Sc4Zn3Al (R-3m) | PET-MAD-S 1.6 (machine-learned potential) (remark: without LO-TO splitting) | top optical phonon: 289 cm⁻¹
Ba-Cu-Al compound BaCu<sub>2</sub>Al (No. 166) | HSE (remark: without LO-TO splitting) | top optical phonon: 294 cm⁻¹
LaPbSbO6 (P312) | PET-MAD-S 1.6 (machine-learned potential) (remark: without LO-TO splitting) | top optical phonon: 656 cm⁻¹
BaSnF₆ (Fm3̄m, cubic), +1.6% (001) biaxial strain, out-of-plane dimension fixed | HSE (remark: without LO-TO splitting) | top optical phonon: 588 cm⁻¹
Al<sub>2</sub>Au<sub>2</sub>SSe<sub>3</sub> (No. 5) | r²SCAN (remark: without LO-TO splitting) | top optical phonon: 392 cm⁻¹
C49-TiSi<sub>2</sub>, +1% biaxial strain in the (100) plane | HSE (remark: without LO-TO splitting) | top optical phonon: 466 cm⁻¹
Ge8SiC (Imm2), -1.2% biaxial strain in the (001) plane | GGA-PBEsol (remark: without LO-TO splitting) | top optical phonon: 491 cm⁻¹
Ag<sub>2</sub>Te<sub>2</sub>Se (No. 12) | GGA-PBEsol (remark: without LO-TO splitting) | top optical phonon: 169 cm⁻¹
lithium gallium tin oxide (LiGaSn<sub>2</sub>O<sub>6</sub>) (No. 146) | r²SCAN (remark: without LO-TO splitting) | top optical phonon: 713 cm⁻¹
cesium yttrium thallium sulfide (CsY<sub>2</sub>TlS<sub>4</sub>) (No. 187), on the lattice of CsY2TlSe4 | MACE-MPA-0 (machine-learned potential) (remark: without LO-TO splitting) | top optical phonon: 269 cm⁻¹
BaNa<sub>2</sub>SiSe<sub>4</sub> (No. 121) | GGA-PBEsol (remark: without LO-TO splitting) | top optical phonon: 402 cm⁻¹
MgPb3Sn2Se6 (P3m1) | PET-OMAD-S (machine-learned potential) (remark: without LO-TO splitting) | top optical phonon: 229 cm⁻¹
Cd<sub>4</sub>HgSeTe<sub>4</sub> (No. 160), -0.75% biaxial strain in the (0001) plane | SevenNet-l3i5 (machine-learned potential) (remark: without LO-TO splitting) | top optical phonon: 166 cm⁻¹
W-Ru compound WRu<sub>3</sub> (No. 65), on the lattice of WMo3 | HSE (remark: without LO-TO splitting) | top optical phonon: 156 cm⁻¹
strontium copper germanide (SrCuGe) (No. 194) | BEEF-vdW (remark: without LO-TO splitting) | top optical phonon: 206 cm⁻¹
Ga<sub>4</sub>BAs<sub>5</sub> (No. 160), -0.5% uniaxial strain along [11-20] | MACE-MPA-0 (machine-learned potential) (remark: without LO-TO splitting) | top optical phonon: 425 cm⁻¹
2H-CuAlO2 (P63/mmc), -1% biaxial strain in the (11-20) plane | r²SCAN (remark: without LO-TO splitting) | top optical phonon: 879 cm⁻¹ [experimental value: unstrained CuAlO2 (rhombohedral delafossite, R-3m): highest zone-centre phonon = 767.2 cm⁻¹ (Raman spectroscopy)]
D022 VPd3 (I4/mmm), +2% biaxial strain in the (001) plane, other dimensions held | GGA-PBEsol (remark: without LO-TO splitting) | top optical phonon: 205 cm⁻¹
GaTaSeCl<sub>4</sub> (No. 5), -3% uniaxial strain along [100], other dimensions held | r2SCAN+rVV10 (remark: without LO-TO splitting) | top optical phonon: 367 cm⁻¹
hafnium zirconium oxide (HfZrO<sub>4</sub>) (No. 113) | r²SCAN (remark: without LO-TO splitting) | top optical phonon: 790 cm⁻¹
Y2LuInO (P4/mmm) | SevenNet-l3i5 (machine-learned potential) (remark: without LO-TO splitting) | top optical phonon: 286 cm⁻¹
tin germanide (SnGe) (No. 156), at 3 GPa | PET-OMat-S (machine-learned potential) (remark: without LO-TO splitting) | top optical phonon: 240 cm⁻¹
cesium silver telluride (CsAgTe) (No. 194) | r²SCAN (remark: without LO-TO splitting) | top optical phonon: 126 cm⁻¹
indium gallium antimonide (InGa<sub>5</sub>Sb<sub>6</sub>) (No. 146) | r²SCAN (remark: without LO-TO splitting) | top optical phonon: 221 cm⁻¹
PtSn (P63/mmc), on the lattice of TiSn | PET-OMat-S (machine-learned potential) (remark: without LO-TO splitting) | top optical phonon: 147 cm⁻¹
hafnium tin oxide (HfSnO<sub>4</sub>) (No. 119), +1.6% biaxial strain in the (110) plane | GGA-PBEsol (remark: without LO-TO splitting) | top optical phonon: 706 cm⁻¹
ScBSe3 (R-3c) | GGA-PBEsol (remark: without LO-TO splitting) | top optical phonon: 721 cm⁻¹
ruthenium oxide (RuO<sub>4</sub>) (No. 15), at 6 GPa | MACE-MPA-0+D3(BJ) (machine-learned potential) (remark: without LO-TO splitting) | top optical phonon: 951 cm⁻¹
MoFr<sub>2</sub>OBr<sub>5</sub> (No. 107) | r²SCAN (remark: without LO-TO splitting) | top optical phonon: 979 cm⁻¹
hafnium mercury sulfide (HfHgS<sub>2</sub>) (No. 156) | r²SCAN (remark: without LO-TO splitting) | top optical phonon: 330 cm⁻¹
Y2ZnGeN4 (I-4), on the lattice of Sc2ZnGeN4 | PET-OMAD-S (machine-learned potential) (remark: without LO-TO splitting) | top optical phonon: 771 cm⁻¹
rubidium mercury indium selenide (RbHg<sub>2</sub>InSe<sub>4</sub>) (No. 23) | r²SCAN (remark: without LO-TO splitting) | top optical phonon: 241 cm⁻¹